First-principles data

crystal, space group, method, result, measured
U₃Lu₂O₁₀, P-1, DFT-r2SCAN, largest atomic moment 1.40 μB; magnetisation 0.25 T; lead of parallel spins over the best other order 3 meV per magnetic atom, -
UMg₂N₂, P-3m1, DFT-r2SCAN, volume 13.1 Å³/atom, -
TlSO₃Cl, P2₁/m, rev-vdW-DF2, formation energy -1.17 eV/atom, -
Cs3TlBr4, I41/amd, DFT-HSE06, calculated least direct gap 4.90 eV, -
TlBiTe2, P-3m1, DFT-HSE06, calculated band gap 0.60 eV, -
CaFeN2, I-42d, DFT-PBE, largest atomic moment 1.43 μB; magnetisation 0.00 T; size of the spin polarisation at Fermi level 0.0 %; lead of parallel spins over the best other order -28.4 meV per magnetic atom, -
TiMn₄S₈, C2/m, DFT-PBEsol, volume 15.3 Å³/atom, -
cesium titanium trichloride (CsTiCl₃), P6₃/mmc, a test of r²SCAN+U+rVV10's magnetic order (no splitting calculated), mean altermagnetic splitting in HSE06 0.000 eV, -
α-molybdenum trichloride, C2/m, PBE+U+D3, "electronic permittivity 3.68; lowest optical vibration at Γ 98 cm⁻¹; highest vibration at Γ, with the longitudinal shift 332 cm⁻¹", -
RbMnFeSe3, Ama2, r²SCAN+rVV10, density 4.46 g/cm³; energy above competing phases 57 meV/atom; cohesive energy 3.76 eV/atom, -
LaPbCsF₆, Cmcm, DFT-PBE, volume 19.8 Å³/atom, -
RhTeCl, C2/m, r²SCAN+rVV10, net magnetic moment 0.00 μB/atom, -
IrSiP₃H₄, Cm, DFT-r2SCAN, formation energy -0.29 eV/atom, -
LiTlCdCl4, Cmc21, DFT-r2SCAN, net magnetic moment 0.00 μB/atom, -
CuAlS2, P3m1, r²SCAN+rVV10, density 3.95 g/cm³; energy above competing phases 126 meV/atom; cohesive energy 4.35 eV/atom, "CuAlS2 (chalcopyrite, I-42d): density = 3.47 g/cm³"
TiMnNiO₄, Imma, DFT-HSE06, band gap by HSE06 2.61 eV, -
EuNaCl₃, R3c, r²SCAN+rVV10, net magnetic moment 1.40 μB/atom, -
Bi₂Rb₃Br₉, P1, DFT-HSE06, calculated least direct gap 4.13 eV, "Bi2Rb3Br9 (orthorhombic, Pnma): band gap = 2.62 eV"
MgAl₂O₇B₂, R-3, DFT-HSE06, volume 11.6 Å³/atom, -
TaTiS, P4/nmm, r²SCAN+rVV10, density 8.66 g/cm³; cohesive energy 6.49 eV/atom; states at Fermi level 0.43 per eV per atom, -
Zn₂CuCa₂Sb₃, P6₃mc, DFT-HSE06, volume 25.3 Å³/atom, -
TiPa₂O₆, C2/c, DFT-r2SCAN, formation energy -3.67 eV/atom, -
Gd(OH)3, Cmc21, r²SCAN+rVV10, net magnetic moment 0.00 μB/atom, "Gd(OH)3 (P63/m): saturation moment per atom = 0.9986 μB (powder, in a saturating field, 2 K, SQUID magnetisation)"
MgLiAs, F-43m, HSEsol, calculated least direct gap 2.51 eV; density 3.06 g/cm³; energy above competing phases -89 meV/atom, -